Simulation summary

According to r2SCAN+D3(BJ), Ge11C [P3m1] has a calculated Eg of 0.00 eV. At the DFT (LDA) level, Ba2PdO3 [Immm] (+3% biaxial strain in the (001) plane) shows an electronic DOS in a window of about ±0.2 eV centered on the Fermi energy of 0.183 states/eV per atom, an E_strained − E_unstrained of 19.95 meV/atom and a mean in-plane stress (negative in compression) of 5.914 GPa. At the DFT (LDA) level, HfMoSi [No. 216] (remark: doubtful: it includes the strain energy of another functional's geometry) shows a formation energy from the elements of 0.36 eV/atom. At the DFT-PBE level, ZrTa₃Si₄ [No. 25] shows a volume of 16.6 A^3/atom. At the DFT-PBEsol level, a 2D sheet of Sr₂CuO₂I₂ shows a lattice parameter along the a axis of 4.002 Å, a mean nearest-neighbour (NN) spacing of 2.547 Å and a height difference Δz between the highest and lowest atoms of 6.770 Å. At the r2SCAN+rVV10 level, ordered PbS₀.₅Se₀.₅ [No. 166] (remark: doubtful: it includes the strain energy of another functional's geometry) shows a formation energy from the elements of -0.71 eV/atom. According to HSE06@PBE, Cs2CdS2O6 [R-3m] (at 3 GPa) has a calculated Eg of 5.12 eV. According to HSE06@PBE, Ga₂Al₂P₃As [No. 8] ([001] axis strained by +1.5%, remaining dimensions unchanged) has a calculated minimum direct band gap of 1.825 eV. Measurements on NaFeO2 (β, Pna21) find an ordered moment of 4.2 μB (for Fe, 290 K). According to DFT-PBE, NaFeO2 [C2/m] (remark: doubtful) has a maximum site-projected spin moment of 3.625 μB. At the PET-OMAD-S (machine-learned potential) level, zinc-blende Sn₀.₅Ge₀.₅ shows an energy per atom referenced to the R3̄m structure of -69.65 meV/atom. According to DFT-PBEsol, W3MnCo4P4 [Pm] (+1.6% biaxial strain in the (010) plane) has a volume of 11.8 A^3/atom. As measured, unstrained Fe2TiO5 (Cmcm) has a volume of 11.32 Å³/atom (diffraction). According to DFT-PBEsol, Fe₂TiO₅ [No. 63] (+3% isotropic strain within the (100) plane) has a volume of 11.6 A^3/atom. At the HSE06@PBE level, Tl2SnTe3 [C2/m] (+1.2% biaxial strain in the (001) plane) shows a calculated minimum direct band gap of 0.434 eV. At the DFT-PBEsol level, CdSnO₃ [No. 12] (+1% isotropic strain within the (010) plane) shows an electron effective mass of 0.12 m0. According to DFT (LDA), ordered Mg₀.₅Hg₀.₅Se [No. 160] has a volume of 26.4 A^3/atom. At the PET-OMat-S (machine-learned potential) level, TaMo2N3 [P-6m2] shows an isotropic shear modulus μ (Hill approximation) of 163.4 GPa, an isotropic Young's modulus in the Voigt–Reuss–Hill (VRH) scheme of 424.2 GPa, a second-order elastic constant C11 of 577.9 GPa, a second-order elastic constant C12 of 210.4 GPa, a second-order elastic constant C13 of 234.7 GPa and a second-order elastic constant C33 of 648.4 GPa. At the optB86b-vdW level, Li₂IrIn [No. 216] shows a formation energy from the elements of -0.26 eV/atom. At the DFT-r2SCAN level, CaZn₂N₂ [No. 10] (constrained to the SrZn₂N₂ lattice) (remark: doubtful: the average over energy may be far from the value at the Fermi level itself, and can even change the other way) shows an electronic DOS in a window of about ±0.2 eV centered on the Fermi energy of 0.132 states/eV per atom. According to AM05, Cr₃PO₇ [No. 160] has a calculated Eg of 0.00 eV. At the r2SCAN+rVV10 level, Ge2SbGaSe5 [P3m1] (remark: doubtful: the gap is so narrow that the bands may be crossed or inverted) shows a calculated minimum direct band gap of 0.463 eV. At the rev-vdW-DF2 level, ordered W₀.₅Mo₀.₅N [No. 164] shows a calculated Eg of 0.00 eV. At the DFT-PBE level, Hf2SnO6 [P-3m1] shows a direction-averaged hole mass mh (harmonic mean) of 0.977 m0. According to PET-OMat-S (machine-learned potential), Be₁₂Zr [No. 139] has a bulk modulus B of 118 GPa. According to PET-OMAD-S (machine-learned potential), alpha-Hg₃S₂Cl₂ (at 1 GPa) has a lowest zone-centre optic mode frequency (negative when imaginary) of 26.07 1/cm. At the PET-OMat-S (machine-learned potential) level, CoNiAl₂ [No. 6] (+1.6% isotropic strain within the (001) plane) shows an E_strained − E_unstrained of 5.618 meV/atom and a mean in-plane stress (negative in compression) of 4.343 GPa. When InTlTe2 (I4/mcm) is measured, the volume is 32.38 Å³/atom (diffraction). According to PET-MAD-S 1.6 (machine-learned potential), TlSe-type InTlTe2 [I4/mcm] has a volume of 31.9 A^3/atom. According to WC, ScLu₂AlO₆ [No. 146] has an electron effective mass of 0.60 m0. Experimentally, unstrained FeNiN (filled-up AuCu I type (tP3), P4/mmm) has a = 2.83, c = 3.713 Å. According to DFT-PBE, FeNiN [No. 123] (+1% isotropic strain within the (001) plane) has a lattice parameter along the a axis of 2.833 Å, a c of 3.706 Å, a mass density of 7.175 g/cm^3, a mean nearest-neighbour (NN) spacing of 1.903 Å, a shortest Ni–X distance (X in the first shell) of 1.853 Å and a longest Ni–X distance (X = first-shell neighbor) of 1.853 Å. Experimentally, BiFeO3 (R3c) at ambient pressure has a volume of 12.46 Å³/atom (298 K, diffraction). According to rev-vdW-DF2, BiFeO3 [P4mm] (at 3 GPa) has a volume of 12.7 A^3/atom. According to DFT-PBEsol, Al₃PAs₂ [No. 156] has an electron effective mass of 0.32 m0. According to PBE0@PBE, Ca₂H₃PO₆ [No. 189] (+3.6% [0001] uniaxial strain) has a calculated minimum direct band gap of 4.258 eV. According to DFT-PBEsol, a 2D sheet of InOCl has a calculated Eg of 2.76 eV.